According to r2SCAN, Na3TeH (Pm-3m) has a B_0 of 26 GPa.
According to r2SCAN, hexagonal LaYNi4Ga2 (P-6m2) has a DOS within ~0.4 eV of E_F of 0.619 states/eV per atom.
At the HSE03 level, a (010)-oriented surface of monoclinic CsVCl6 (C2/m) (slab thickness = 10.3 Å) (remark: doubtful: it includes the strain energy of another functional's geometry) shows a γ_surf of 0.03 J/m².
According to BEEF-vdW, a (100)-oriented surface of tetragonal MgMnSi (P4/nmm) (slab thickness = 9.5 Å) (remark: doubtful: it includes the strain energy of another functional's geometry) has a γ_surf of 1.63 J/m².
At the HSE06 level, a (100)-oriented surface of tetragonal ErIr2Si2 (I4/mmm) (slab thickness = 4.0 Å) (remark: doubtful) shows a DOS within ~0.2 eV of E_F of 0.564 states/eV per atom.
At the r2SCAN+rVV10 level, rhombohedral Li2CaPbCl6 (R3) shows a calculated largest energy gap near the Fermi level of 4.388 eV and a calculated HOMO-LUMO energy gap ΔE_HL of 4.388 eV.
According to r2SCAN, monoclinic SnGe7 (Pm) has a DOS within ~0.4 eV of E_F of 0.053 states/eV per atom.
At the HISS level, a neutral phosphorus vacancy (4-fold site) in triclinic Y2Cu2P3 (P-1) (28 atoms per supercell) shows a DOS within ~0.4 eV of E_F of 0.117 states/eV per atom.
At the r2SCAN level, a (10-10)-oriented surface of trigonal Ni3Cu5In4 (P-3m1) (slab thickness = 3.7 Å) shows a work function Φ of 4.29 eV.
At the r2SCAN level, triclinic BeZn3HgTe5 (P1) shows an atomic volume of 28.4 Å^3/atom.
According to HSE03, a sheet of monoclinic Ag2CdP2S6 (C2/c) (2-layer) has a calculated E_g (direct) of 2.843 eV. As measured, bulk Ag2CdP2S6 (C2/c) has a band gap of 2.49 eV (298 K, diffuse reflectance).
At the HISS level, a substitutional iron impurity at the palladium site in cubic Pd2AgZn (Fm-3m) (sublattice concentration 1/16) shows a DOS within ~0.4 eV of E_F of 0.196 states/eV per atom, a near-E_F spin polarization of 2.39 %, a total spin magnetic moment of the cell of 2.961 μB and a highest spin moment of any atom of 3.124 μB.